S2SeSr3 (space group P-3m1, trigonal) by B3LYP -> calculated band gap 3.7 eV
Al5AsN2P2 (space group R3m, rhombohedral), uniaxial strain ε = -2% along [1-100] by LDA -> density of states within about 0.2 eV of the Fermi level 0.063 states/eV per atom
ZrGaAl2 (space group I4/mmm), at 5 GPa by HSE06 (remark: without LO-TO splitting) -> highest zone-center phonon 320 cm-1
AsBr4Sb3Te4 (space group Cm, monoclinic) by r²SCAN+D3(BJ) (remark: without LO-TO splitting) -> highest zone-center phonon 205 cm-1
ordered SnSe1.5S0.5 (space group Fmm2, orthorhombic) by PBEsol (remark: without LO-TO splitting) -> highest zone-center phonon 338 cm-1
2H-tungsten(IV) sulfide, uniaxial strain ε = +2% along [1-100] by MACE-MPA-0+D3(BJ) (machine-learned potential) -> volume 18 Å³/atom [measured: unstrained WS2 (P63/mmc): volume = 17.68 Å³/atom (diffraction)]
ordered AlTe0.5Se0.5 (space group P-6m2, hexagonal) by rVV10 -> bulk modulus 28 GPa
CuGaMg2Se4 (space group I-42m, tetragonal), uniaxial strain ε = +2.4% along [110] by HISS+SOC -> calculated band gap 2.6 eV
Cd3Mg2S3Te2 (space group R3m, rhombohedral), under uniaxial strain of +1.6% in the [11-20] direction, other dimensions fixed by PET-OMat-S+D3(BJ) (machine-learned potential) -> lowest optical phonon at the zone centre (negative if imaginary) 22.10 cm⁻¹
V5Mo (space group P-3m1), +1.2% biaxial strain in the (0001) plane by HSE06 -> density of states within about 0.2 eV of the Fermi level 0.941 states/eV per atom, mean in-plane stress, positive in tension 3.135 GPa
Ni3AgAu2In6 (space group R-3) by WC -> density of states within about 0.4 eV of the Fermi level 0.467 states/eV per atom
Ba2IBr3 (space group P-4m2) by PBEsol+D3 -> highest zone-centre vibration of the computed cell 114.3 cm⁻¹, energy of mixing from BaI2 and BaBr2 in the Fm-3m structure 18.88 meV/atom
Al3AsGa2P4 (space group Imm2, orthorhombic), -1.2% biaxial strain parallel to (010) by PBEsol -> lowest optical phonon at the zone centre (negative if imaginary) 74.32 cm⁻¹
B2GaN2P (space group P3m1, trigonal) by BEEF-vdW -> density of states within about 0.4 eV of the Fermi level 0.101 states/eV per atom
Cd3Mg2STe4 (space group R3m) by PET-OMAD-S (machine-learned potential) -> formation energy -0.6 eV/atom
LaAuS2 (space group Pmma) by N12 -> calculated smallest direct gap 0.796 eV